Calculated properties

## Al2NiRh in P4/mmm, tetragonal
r2SCAN results
remark: without LO-TO splitting
maximum zone-center phonon frequency (no LO-TO splitting): 408 1/cm

## SiGe in Amm2, orthorhombic, +1.2% biaxial strain in the (100) plane
PBE results
remark: without LO-TO splitting
maximum zone-center phonon frequency (no LO-TO splitting): 442 1/cm
expt.: Si0.5Ge0.5 (diamond-type random alloy, Fd-3m): highest zone-centre phonon 490 cm⁻¹ (film, 300 K, Raman scattering)

## beta-CsCl, at 2 GPa
PBE results
remark: without LO-TO splitting
maximum zone-center phonon frequency (no LO-TO splitting): 119 1/cm
expt.: CsCl (Pm-3m): highest zone-centre phonon 101 cm⁻¹ (film, far-infrared transmission)

## WSnO5 in Pmc21, orthorhombic, +2% uniaxial strain along [001]
r2SCAN results
remark: without LO-TO splitting
maximum zone-center phonon frequency (no LO-TO splitting): 1035 1/cm

## Pb2SSe in P4/mmm, +3% uniaxial strain along [001], other dimensions held
MACE-MPA-0 (machine-learned potential) results
remark: without LO-TO splitting
maximum zone-center phonon frequency (no LO-TO splitting): 78 1/cm

## TaNb2SbO10 in P4mm
SevenNet-l3i5 (machine-learned potential) results
remark: without LO-TO splitting
maximum zone-center phonon frequency (no LO-TO splitting): 974 1/cm

## NbZrN2 in P4/mmm, tetragonal, -3% uniaxial strain along [110], other dimensions held
PET-OMat-S (machine-learned potential) results
remark: without LO-TO splitting
maximum zone-center phonon frequency (no LO-TO splitting): 557 1/cm

## MoWN2 in P-3m1, trigonal
PET-OMAD-S (machine-learned potential) results
remark: without LO-TO splitting
maximum zone-center phonon frequency (no LO-TO splitting): 629 1/cm

## hexagonal ZnS, +2.4% biaxial strain in the (0001) plane, other dimensions held
PBE results
remark: without LO-TO splitting
maximum zone-center phonon frequency (no LO-TO splitting): 307 1/cm
expt.: unstrained ZnS (F-43m): highest zone-centre phonon 278 cm⁻¹ (at 16 K, by Raman scattering)

## ZnSiN2 in P3m1, trigonal, +1.5% biaxial strain in the (0001) plane, other dimensions held
PBEsol results
remark: without LO-TO splitting
maximum zone-center phonon frequency (no LO-TO splitting): 976 1/cm

## Ni2PdCo in I-4m2, tetragonal
PET-OMat-S (machine-learned potential) results
remark: without LO-TO splitting
maximum zone-center phonon frequency (no LO-TO splitting): 251 1/cm

## GeSi3 in Fmm2, orthorhombic, -0.5% uniaxial strain along [001]
SevenNet-l3i5 (machine-learned potential) results
remark: without LO-TO splitting
maximum zone-center phonon frequency (no LO-TO splitting): 431 1/cm
expt.: Si0.75Ge0.25 (diamond-type random alloy, Fd-3m): highest zone-centre phonon 502 cm⁻¹ (film, 300 K, Raman scattering)

## cubic TaC, at 5 GPa
PBE results
remark: without LO-TO splitting
maximum zone-center phonon frequency (no LO-TO splitting): 556 1/cm

## GaInO3 in R3c, rhombohedral, +3% uniaxial strain along [0001]
MACE-MPA-0 (machine-learned potential) results
remark: without LO-TO splitting
maximum zone-center phonon frequency (no LO-TO splitting): 594 1/cm

## NiPdRhFe in Pmmm, orthorhombic
PBEsol results
remark: without LO-TO splitting
maximum zone-center phonon frequency (no LO-TO splitting): 247 1/cm

## L10 PdPt, +1.5% biaxial strain in the (001) plane
PBE results
remark: without LO-TO splitting
maximum zone-center phonon frequency (no LO-TO splitting): 199 1/cm